Compound	Symmetry	System	Method	Remark	Result	observed
SnPtSe4	C2/m	sheet, 2 layers	optB88-vdW	-	electron affinity χ 5.1 eV	-
Pd2AuCu3Sn6	R3, #146	-	PET-MAD-S 1.6 (machine-learned potential)	-	second-order elastic constant C44 41.91 GPa; Γ-point frequency of the computational cell's topmost phonon branch 219.9 1/cm; mixing energy relative to AuCuSn2 and PdCuSn2 in the R3 structure -5.164 meV atom⁻¹; VRH Poisson's ratio 0.372; polycrystalline longitudinal elastic wave velocity vl 3.634 km/s; aggregate shear-wave velocity VS 1.641 km/s	-
CeRuPO	P4/nmm	(100) surface, 6.0 Å film	DFT (PBEsol)	-	spin polarization near the Fermi level 59.97 %; highest spin moment of any atom 0.418 Bohr magnetons	-
N-phase NaNbO3	-	-	DFT-LDA	-	atomic volume 12 Å3/atom	volume 11.93 Å³/atom (84 K, diffraction)
Mg3H2Cl4	-	film, in (100) orientation,, about 7 Å thick (on the ordered crystal's own axes)	HSE06@PBE	-	theoretical Eg 5.7 eV	-
TaSiC2(11-20) surface	R3m, #160	6.4 Å film	DFT (PBE)	-	surface energy γ 1.8 J m⁻²	-
Fe(111) surface	Fm-3m, #225	3.9 Å film	DFT (PBE)	-	density of states N(E) averaged over approximately EF ± 0.2 eV 1.823 states/eV per atom; spin polarization near the Fermi level 39.58 %; highest spin moment of any atom 0.542 Bohr magnetons	-
Hf2PbSiO8	I-4m2	-	HSE06@PBE	-	theoretical Eg 3.8 eV	-
IrRh5	-	film, in (100) orientation,, about 13 Å thick ({111} on the underlying cubic axes), with Cu for the outermost Rh	DFT (PBEsol)	-	theoretical Eg 0.0 eV	-
Zn2SSe	P6_3mc, #186	N(S), 1 in 8	PBEsol+D3(BJ)	doubtful: it includes the strain energy of another functional's geometry	energy of substitution 2.6 eV	-
La3YO6	Pm, #6	F(O) (site 1 of 6), 16.7% F	DFT-LDA	doubtful: the moment doesn't fit the electron count, so bands are partly filled on this k-mesh	net spin magnetisation per cell 0.804 Bohr magnetons; highest spin moment of any atom 0.130 Bohr magnetons	-
LaYO3	P3m1, #156	-	optB88-vdW	-	theoretical Eg 4.1 eV	-
TaSn2S5Se	Cm, #8	atomically thin sheet, 1 layer	DFT-LDA	-	E_vac − EF 6.0 eV	-
PbFCl-type ZrOS(100) surface	-	9.0 Å film	DFT-LDA	doubtful: it includes the strain energy of another functional's geometry	surface energy γ 1.3 J m⁻²	-
CuGaBr4	C2/m, #12	-	PBE+D3(BJ)	-	enthalpy of formation -0.7 eV atom⁻¹	-
TiTaNb2C4	P4mm, #99	-	PET-MAD-S 1.6 (machine-learned potential)	-	enthalpy of formation -0.8 eV atom⁻¹	-
fluorite-type SrCl2	-	Ca(Sr), 1 in 16	r2SCAN meta-GGA	-	unit-cell edge length a 6.977 Å; ⟨dNN⟩ (dopant site, 8-fold coordination) 2.950 Å; change in average atomic volume -0.731 %	-
TaMoS3Se	P3m1, #156	-	vdW-DF	-	density of states N(E) averaged over approximately EF ± 0.4 eV 0.352 states/eV per atom	-
CdCl2-type NiI2	-	atomically thin sheet, 2 layers	DFT-LDA	not the ground state; doubtful: the gap is so narrow that the bands may be crossed or inverted	theoretical Eg 0.1 eV	NiI2 (R-3m): band gap 2.03 eV (film, 1 layer, 2 K, scanning tunnelling spectroscopy)
MgCdZnTe3(11-20) surface	P3m1, #156	6.8 Å film	PBE0@PBE	-	electron affinity χ 3.1 eV	-
ScInN2	Pmmn	-	PET-MAD-S 1.6 (machine-learned potential)	-	atomic volume 12 Å3/atom	-
hexagonal diamond Sn	P63/mmc	(10-10) surface, 11.9 Å film, hydrogen-capped	r2SCAN meta-GGA	-	electron affinity χ 4.0 eV	-
lonsdaleite (C)	P63/mmc	(10-10) surface, 6.5 Å film, hydrogen-capped	r2SCAN+D4	-	theoretical lowest direct band-gap energy E_dir 2.738 eV	bulk C (diamond, Fd-3m): smallest direct gap 7.4 eV (300 K)
fluorite CdF2(111) surface	Fm-3m, #225	19.0 Å film	DFT (PBE)	-	ionisation energy 8.3 eV	CdF2 (Fm-3m): ionisation energy 11.7 eV (photoemission threshold, Ar-sputtered and annealed surface, UPS)
Al5P4As	I-4, #82	-	DFT (PBE)	-	unit-cell edge length a 8.773 Å; unit-cell parameter c 5.549 Å; mass density 2.595 g/cm3; ⟨dNN⟩ 2.393 Å; mean P–neighbor distance (4 nearest neighbors) 2.388 Å	-
InGaAlP3(010) surface	Cm, #8	8.0 Å film	revPBE	-	ionisation energy 5.4 eV	-
Al3P2As(11-20) surface	P3m1, #156	3.9 Å film	MACE-MPA-0 (machine-learned potential)	-	surface energy γ 0.7 J m⁻²	-
B20 MnSi(001) surface	-	8.9 Å film	DFT (PBE)	-	E_vac − EF 4.3 eV	-
Cu	Fm-3m, #225	-	PBE+D3(BJ)	-	density of states N(E) averaged over approximately EF ± 0.4 eV 0.280 states/eV per atom	-
Al2CO(11-20) surface	P-6m2, #187	8.6 Å film	DFT-LDA	-	ionisation energy 5.3 eV	-
Cu3Sn(0001) surface	P6_3/mmc, #194	10.8 Å film	DFT (PBE)	-	surface energy γ 0.9 J m⁻²	-
SnGe3S7Se	P3m1, #156	-	PBE+D3(BJ)	-	mixing energy relative to Sn4S7Se and Ge4S7Se in the P3m1 structure 17.92 meV atom⁻¹	-